* cubic SrF2 (Fm-3m), on the r2SCAN structure: HSE06 (remark: on the structure from r²SCAN) ion-clamped dielectric constant 2.10 [experiment: electronic permittivity = 2.07 (on a single crystal)]
* rutile TiO₂, structure relaxed at the r²SCAN level: r²SCAN with independent particles and HSE06's gap ion-clamped dielectric constant 5.99 [experiment: electronic permittivity = 7 (rutile)]
* BaSO₄ (Pnma, orthorhombic): revPBE+D3 ion-clamped dielectric constant 2.83
* cubic double perovskite NbAlSr₂O₆: r²SCAN ion-clamped dielectric constant 4.22
* wurtzite ZnO: PBEsol ion-clamped dielectric constant 5.32 [experiment: electronic permittivity = 3.7]
* BeAl2O4 (Pnma): r²SCAN ion-clamped dielectric constant 2.99
* diopside (CaMgSi2O6) (C2/c): r²SCAN ion-clamped dielectric constant 2.84
* rock-salt NiO, r2SCAN+U relaxed structure: PBEsol (remark: on the structure from r²SCAN+U) ion-clamped dielectric constant 21.2 [experiment: electronic permittivity = 5.4]
* rock-salt AgBr (Fm3̄m, cubic), structure relaxed at the r²SCAN level: HSE06 (remark: on the structure from r²SCAN) ion-clamped dielectric constant 4.87 [experiment: electronic permittivity = 4.62 (NaCl type)]
* rock-salt RbI (Fm-3m), on the r2SCAN+rVV10 structure: PBEsol (remark: on the structure from r²SCAN+rVV10) ion-clamped dielectric constant 2.86 [experiment: electronic permittivity = 2.6 (table mostly at 300 K)]
* Nb₂CaO₆ (Pbcn, orthorhombic), structure relaxed at the r²SCAN level: r²SCAN with independent particles and G0W0's gap ion-clamped dielectric constant 4.23
* CuEr₂BaO₅ (Pnma, orthorhombic): LDA ion-clamped dielectric constant 8.64
* barite-type SrSO₄: PBE0 ion-clamped dielectric constant 2.58
* perovskite RbMnF3 (Pm-3m): PBE0 ion-clamped dielectric constant 2.25 [experiment: electronic permittivity = 2.1 (300 K, infrared reflectivity)]
* CaSnSiO5 (C2/c): PBEsol ion-clamped dielectric constant 3.50
* BeTe (F4̄3m, cubic), structure relaxed at the r²SCAN level: r²SCAN with independent particles and r²SCAN's gap ion-clamped dielectric constant 7.11 [experiment: electronic permittivity = 6.9]
* tetragonal WBaO₄: HSEsol ion-clamped dielectric constant 3.23
* zircon-type TbPO₄: r²SCAN ion-clamped dielectric constant 3.14
* FeDyO₃ (Pnma, orthorhombic): HSE06 ion-clamped dielectric constant 4.98
* CdCl2-type CoCl2 (R-3m): PBE+D3 (remark: D3 may have made this false) ion-clamped dielectric constant 7.62
* Li2TiGeO5 (P4/nmm): HSEsol ion-clamped dielectric constant 3.33
* BiSbTeSe₂ (R3m, rhombohedral): BLYP (remark: it relaxed far from the starting structure) ion-clamped dielectric constant 11.1 [experiment: BiSbTeSe2 (alloy, R-3m): electronic permittivity = 35 (in the basal plane, infrared reflectance and interference fringes)]
* rock-salt BaSe (Fm3̄m, cubic): LDA ion-clamped dielectric constant 5.63 [experiment: electronic permittivity = 4.9 (rock-salt)]
* BaHo2ZnO5 (Pnma): r²SCANh ion-clamped dielectric constant 4.03